SevenNet-0 (machine-learned potential) predicts that LuVGe4 [F222] has a G<sub>VRH</sub> of 25.43 GPa and a Hill-averaged Young's modulus of 69.63 GPa. PET-OMAD-S (machine-learned potential) predicts that NbP [I4<sub>1</sub>md] (remark: without LO-TO splitting) has a highest-frequency Γ mode without LO–TO splitting of 373 1/cm. Measurements on it find a highest zone-centre phonon of 389.2 cm⁻¹ (non-centrosymmetric body-centred tetragonal (NbAs type), single crystal, 300 K, polarized micro-Raman). PBE predicts that TiB<sub>12</sub>C<sub>2</sub> [R-3m] (remark: doubtful: it includes the strain energy of another functional's geometry) has an E<sub>f</sub> of -0.06 eV per atom. PBEsol predicts that In<sub>2</sub>Al<sub>3</sub>P<sub>4</sub>As [R3m] has a transverse elastic wave velocity in the polycrystal of 3.204 km/s and a Debye temperature Θ<sub>D</sub> from the average sound velocity of 374.8 K. PET-OMAD-S (machine-learned potential) gives La<sub>2</sub>RuAlO<sub>6</sub> [P4/mmm] a mean atomic volume of 11.6 A^3/atom. PBEsol predicts that Cd<sub>2</sub>SeTe [P3m1] has a calculated bandgap of 0.18 eV. GFN1-xTB (tight binding) gives GeSi5N8 [I-4] a mean atomic volume of 10.6 A^3/atom. PBE+D3(BJ) predicts that Ga<sub>3</sub>TeSe<sub>2</sub> [Cm] has a lattice constant a of 16.29 Å, a cell length b of 3.888 Å, a unit cell dimension c of 12.21 Å, a D<sub>calc</sub> of 5.200 g cm⁻³, an average nearest-neighbor distance ⟨d<sub>NN</sub>⟩ of 2.489 Å and a lattice angle β of the conventional cell of 125.2 deg. PBE gives ScNbO4 [Cmmm] (+1.5% uniaxial strain along [100]) a lattice constant a of 6.802 Å, a cell length b of 6.922 Å, a unit cell dimension c of 3.120 Å, a D<sub>calc</sub> of 4.564 g cm⁻³, an average nearest-neighbor distance ⟨d<sub>NN</sub>⟩ of 2.019 Å and a shortest Nb–X distance (X in the first shell) of 1.986 Å. LDA predicts that PbMgSe<sub>2</sub> [R-3m] has an E<sub>f</sub> of -0.83 eV per atom. LDA gives PbHgS<sub>2</sub> [R3m] a mean atomic volume of 28.8 A^3/atom. r2SCAN gives Zr<sub>2</sub>TiN<sub>3</sub> [P2<sub>1</sub>/m] ((010)-plane biaxial strain: -1%) a density of states within about 0.4 eV of the Fermi energy of 0.346 states/eV per atom. LDA predicts that zinc blende HgSe [F-43m] ((111)-plane biaxial strain: -1.2%) has a mean atomic volume of 27.8 A^3/atom. Experimentally, unstrained HgSe (F-43m) has a volume of 27.98 Å³/atom (diffraction). PBEsol predicts that TiSiO<sub>4</sub> [P2] has a calculated minimum direct band gap of 4.007 eV. PBE gives SiGe [P3m1] a mean atomic volume of 22.0 A^3/atom. PBE gives LaNi<sub>2</sub>Si<sub>3</sub> [P6/mmm] ((0001)-plane biaxial strain: +1.6%) a density of states within about 0.2 eV of the Fermi energy of 0.476 states/eV per atom. r2SCAN gives AgCd<sub>2</sub>FeTe<sub>4</sub> [Cm] ((001)-plane biaxial strain: +3%) a density of states within about 0.2 eV of the Fermi energy of 0.357 states/eV per atom, a spin polarization around the Fermi energy of -7.59 % and a maximum local spin moment of 3.558 Bohr magnetons. PW91 gives Zn<sub>2</sub>STe [P-4m2] a calculated minimum direct band gap of 1.088 eV. PBE+D3(BJ) gives InTe [P6<sub>3</sub>/mmc] (uniaxially strained by -0.75% along [11-20]) a lattice constant a of 4.313 Å, a unit cell dimension c of 17.61 Å, a D<sub>calc</sub> of 5.703 g cm⁻³, an average nearest-neighbor distance ⟨d<sub>NN</sub>⟩ of 2.822 Å, a shortest Te–X distance (X in the first shell) of 2.855 Å and a distance from tellurium to the furthest atom in its first coordination sphere of 2.859 Å. As measured, unstrained InTe (tetragonal, I4/mcm) has a density of 6.29 g/cm³. HSE06@PBE gives Hg<sub>6</sub>Si<sub>2</sub>O<sub>7</sub> [C2/m] ((010)-plane biaxial strain: -1%) a calculated minimum direct band gap of 2.797 eV. r2SCAN gives Sn<sub>3</sub>GeO<sub>8</sub> [Immm] ((100)-plane biaxial strain: +0.5%) a lattice constant a of 6.233 Å, a cell length b of 6.653 Å, a unit cell dimension c of 6.666 Å, a D<sub>calc</sub> of 6.689 g cm⁻³, an average nearest-neighbor distance ⟨d<sub>NN</sub>⟩ of 1.969 Å and a shortest Ge–X distance (X in the first shell) of 1.913 Å. PET-OMat-S (machine-learned potential) gives Fe2MnPdNi4 [Pmmm] (remark: not the ground state) a mean atomic volume of 12.1 A^3/atom. PET-MAD-S 1.6+D3(BJ) (machine-learned potential) predicts that a sheet of CdPSe3 (+2% biaxial strain in its plane) (remark: doubtful; without LO-TO splitting) has a highest-frequency Γ mode without LO–TO splitting of 458 1/cm. PBEsol predicts that ScCu<sub>2</sub>AlO<sub>4</sub> [P-3m1] (cell parameters taken from ScCu<sub>2</sub>GaO<sub>4</sub>) has a static dielectric constant ε<sub>0</sub> of 12.1.